Simulation summary

Compound & Space group & System & Theory & Remark & Result & lab value \\
\hline
monoclinic niobium molybdenum vanadium oxide (Nb$_{2}$MoVO$_{8}$) & Pm, #6 & - & PBE & - & N(E) within ~0.4 eV of E$_{F}$ 0.510 states/eV per atom; spin polarization near the Fermi level 21.58 %; maximum site-projected spin moment 1.403 μ_B & - \\
tetragonal mercury zinc telluride (Hg$_{2}$ZnTe$_{3}$) & I-4m2, #119 & - & PET-MAD-S 1.6 (machine-learned potential) & - & Hill-averaged shear modulus G$_{H}$ 15.56 GPa; Young's modulus E in the Hill approximation 41.54 GPa; second-order elastic constant C$_{11}$ 66.19 GPa; second-order elastic constant C$_{12}$ 22.32 GPa; second-order elastic constant C$_{13}$ 36.18 GPa; second-order elastic constant C$_{33}$ 56.18 GPa & - \\
tetragonal gold zinc tin sulfide (Au$_{2}$ZnSnS$_{4}$) & I-42m, #121 & - & PBEsol & - & E$_{form}$ -0.25 eV atom⁻¹ & - \\
orthorhombic CoPtPdAg intermetallic & Pmmm, #47 & - & PBE & - & crystal density 12.89 g/cm³; ⟨d$_{NN}$⟩ 2.727 Å; lattice parameter a 3.809 Å; unit-cell parameter b 3.903 Å; c 4.059 Å; average Ag-site bond length (12 nearest neighbors) 2.775 Å & - \\
hexagonal SnSeTe & P6$_{3}$mc, #186 & - & rev-vdW-DF2 & - & E$_{form}$ -0.09 eV atom⁻¹ & - \\
trigonal SiC & P3m1, #156 & - & r2SCAN & doubtful: it includes the strain energy of another functional's geometry & energy relative to the P63mc phase 0.98 meV per atom & - \\
GeSi2N4 & P21/m & -0.5% biaxial strain in the (010) plane & PBEsol & - & largest Si–ligand distance in the first coordination shell 1.751 Å & - \\
monoclinic tantalum titanium vanadium carbide (Ta$_{2}$TiVC$_{4}$) & C2/m, #12 & uniaxial strain ∥ [010]: +1.2% & PBEsol & - & calculated band gap E$_{g}$ 0.00 eV & - \\
ScMn6Ge6 & P6/mmm & +2% uniaxial strain along [1-100] & PBE & - & lattice parameter a 5.195 Å; c 8.072 Å; crystal density 7.219 g/cm³; ⟨d$_{NN}$⟩ 2.538 Å; smallest first-neighbour distance of germanium 2.501 Å; largest Ge–ligand distance in the first coordination shell 2.734 Å & unstrained ScMn6Ge6 (P6/mmm): a = 5.177, c = 8.084 Å \\
tetragonal yttrium copper arsenide (YCuAs$_{2}$) & P4/nmm, #129 & - & PBE & - & lattice parameter a 3.917 Å; c 9.884 Å; crystal density 6.620 g/cm³; ⟨d$_{NN}$⟩ 2.690 Å & a = 3.888, c = 9.881 Å (293 K, diffraction) \\
CdSnO3 & R32 & +3% biaxial strain in the (0001) plane & MACE-MPA-0 (machine-learned potential) & - & cell volume per atom 13.8 Å³/atom & - \\
CoNiSi & F-43m & on the lattice of PtNiSi & r2SCAN & - & N(E) within ~0.2 eV of E$_{F}$ 1.093 states/eV per atom; average band velocity magnitude at E$_{F}$ 3.003 10⁵ m/s; spin polarization near the Fermi level -61.12 %; maximum site-projected spin moment 1.911 μ_B & - \\
Cs2NaYCl6 & Fm-3m & - & r2SCAN & - & electron effective mass m* 1.46 m_0 & - \\
trigonal Al$_{4}$TeSe$_{2}$S & P3m1, #156 & - & PBE+D3(BJ) & - & directional harmonic mean hole mass ⟨1/m$_{h}$*⟩⁻¹ 0.312 m_0 & - \\
indium telluride (InTe) & - & freestanding sheet, constrained to the InSe lattice & r2SCAN & - & E$_{vac}$ − E$_{CBM}$ 3.58 eV & - \\
NaCo₄BiO₇ & #36 & - & PBE+U & - & lattice parameter a 6.357 Å; unit-cell parameter b 10.86 Å; c 10.32 Å & - \\
orthorhombic ordered Mo$_{0.75}$W$_{0.25}$Se$_{2}$ & Pmm2, #25 & -1.5% isotropic strain within the (010) plane & PBE0 & - & calculated smallest direct gap 2.214 eV & - \\
tetragonal TiPd$_{2}$Zn intermetallic & P4/mmm, #123 & - & PBEsol & - & cell volume per atom 14.5 Å³/atom & - \\
orthorhombic TiNiAl$_{4}$ intermetallic & Amm2, #38 & applied [100]–[001] shear of +1.5% & PBEsol & - & N(E) within ~0.2 eV of E$_{F}$ 0.544 states/eV per atom; energy relative to the unstrained structure 0.944 meV per atom; shear component of the stress tensor 1.402 GPa & - \\
BaMgCd4Sb4 & P2/m & - & PBE & - & Hill-averaged shear modulus G$_{H}$ 11.95 GPa; Young's modulus E in the Hill approximation 32.37 GPa & - \\
CdZnSSe & P3m1 & -1% biaxial strain in the (0001) plane & PBEsol+U & - & cell volume per atom 23.0 Å³/atom & - \\
InGa3O6 & R-3 & R-3 order with 50% unlike pairs & MACE-MPA-0 (machine-learned potential) & - & ΔE relative to the R3 configuration 9.612 meV per atom & - \\
monoclinic Pt$_{2}$NiCu$_{3}$ intermetallic & Cm, #8 & - & SevenNet-0 (machine-learned potential) & without LO-TO splitting & maximum zone-center phonon frequency (no LO-TO splitting) 247 cm^-1 & - \\
Ba6GeN2Te & P-6m2 & +0.5% biaxial strain in the (0001) plane & PBE & - & cell volume per atom 34.2 Å³/atom & - \\